Computed values

1. La₂W₂O₇ in I4₁/a: r2SCAN+U formation energy -2.90 eV/atom
2. tungsten disulfide in Pnma: r2SCAN formation energy -0.73 eV/atom [measured: WS2 (P63/mmc): formation enthalpy -259.4 kJ/mol, or -0.8962 eV/atom (thermochemical tables)]
3. NbGe₃ in P2: r2SCAN formation energy -0.13 eV/atom
4. AgInZrTe₄ in Pnma: r2SCAN+rVV10 formation energy -0.60 eV/atom